Q: What does r2SCAN meta-GGA give for a two-dimensional (2D) nanosheet of Bi1 S3 Sb1 (uniaxial strain εyy = +0.75%, y in-plane and ⊥ shortest lattice vector)?
A: The energy relative to the unstrained cell is 0.320 meV/atom and the uniaxial stress, positive in tension is 0.551 N/m.

Q: What does HSE06@PBE give for a two-dimensional (2D) nanosheet of Ge1 S1?
A: The calculated band gap is 1.97 eV.

Task: estimate the DFT (PBE) result for BaFeRhGe9 (space group C2/c).
Answer: lattice constant a 6.504 Å, lattice constant b 22.55 Å, lattice constant c 6.473 Å and β of the conventional cell 90.20 °

Task: estimate the DFT (PBEsol) result for Cd1 Cu1 Ga1 O3 (space group P3m1) (in the unit cell of CuCdInO3).
Answer: density of states within about 0.2 eV of the Fermi level 0.231 states/eV per atom

Q: What does MACE-MPA-0 (machine-learned potential) give for Al1 Ga1 Mg3 O6 (space group R3m)?
A: The elastic constant C44 is 52.37 GPa, the Poisson's ratio (Hill average) is 0.369, the longitudinal speed of sound in a polycrystal is 7.574 km/s, the transverse speed of sound in a polycrystal is 3.446 km/s and the elastic Debye temperature is 515.8 K.

Task: estimate the optB88-vdW result for N2 Si1 Zn1 (space group P-6m2).
Answer: calculated band gap 0.00 eV

Q: What does SevenNet-0 (machine-learned potential) give for ZnAl2O4 spinel (space group Fd-3m) (+1.2% biaxial strain in the (001) plane)?
A: The energy relative to the unstrained cell is 2.044 meV/atom and the mean in-plane stress, positive in tension is 2.764 GPa.

In the lab, unstrained MoN (P63mc) shows a volume of 10.01 Å³/atom (diffraction).
Task: estimate the DFT (PBEsol) result for δ2-MoN (uniaxially strained by +1.5% along [11-20]).
Answer: volume 9.9 Å³ per atom

Task: estimate the r2SCAN meta-GGA result for Al1 Ga6 Sb7 (space group Imm2) (at 3 GPa).
Answer: volume 27.6 Å³ per atom

Task: estimate the optB88-vdW result for Ru2CoSn (space group Fm-3m).
Answer: net magnetic moment 0.44 μB per atom

Q: What does PET-OMat-S (machine-learned potential) give for B20 MnSi ((001) in-plane biaxial strain of -0.5%)?
A: The energy relative to the unstrained cell is 0.636 meV/atom and the mean in-plane stress, positive in tension is -1.793 GPa.

Task: estimate the PW91 result for ordered Sn0.2Si0.8C (space group P3m1).
Answer: mean electron effective mass 0.33 electron masses

Q: What does MACE-MPA-0 (machine-learned potential) give for ordered InTe0.5S0.5 (space group Fmmm) ((001) in-plane biaxial strain of -1%)?
A: The energy relative to the unstrained cell is 1.040 meV/atom and the mean in-plane stress, positive in tension is -0.541 GPa.

Task: estimate the DFT-LDA result for rutile SnO2 (space group P4_2/mnm).
Answer: lowest optical phonon at the zone centre (negative if imaginary) 58.10 cm⁻¹

Q: What does DFT (PBEsol) give for Cu1 Zr1 (space group Cm) ((010) in-plane biaxial strain of -3%)?
A: The volume is 16.4 Å³ per atom.

Q: What does LAK give for Mo4 Nb1 (space group R-3m) (remark: doubtful: it includes the strain energy of another functional's geometry)?
A: The formation energy is 0.41 eV per atom.

Task: estimate the r2SCAN meta-GGA result for a two-dimensional (2D) nanosheet of ordered TaWS2Te1.5Se0.5 (remark: doubtful: it includes the strain energy of another functional's geometry).
Answer: formation energy -0.63 eV per atom

Task: estimate the DFT (PBE) result for In1 Pt1 Tl1 (space group F-43m).
Answer: calculated band gap 0.00 eV

Task: estimate the SevenNet-0 (machine-learned potential) result for Co4HfZrSi4 (space group C2/m).
Answer: bulk modulus 174 GPa

Q: What does DFT (PBE) give for C3 Si5 (space group P-43m)?
A: The lowest optical phonon at the zone centre (negative if imaginary) is 245.4 cm⁻¹.

Q: What does GW (G0W0 from PBE) give for C1 O8 Si3 (space group Cmmm)?
A: The calculated band gap is 4.15 eV.

Task: estimate the DFT-LDA result for Cd1 Cl2 (space group R-3m) (remark: without LO-TO splitting).
Answer: highest zone-center phonon frequency 234 cm⁻¹

Q: What does optB88-vdW give for F4 La1 Rb1 (space group R-3m) ((0001) in-plane biaxial strain of +0.8%) (remark: doubtful)?
A: The hole mass (harmonic mean over directions) is 5.138 m_e.

Q: What does DFT (PBE) give for ordered NiGe0.25Si0.75 (space group R3) ((0001) in-plane biaxial strain of +0.5%)?
A: The volume is 12.0 Å³ per atom.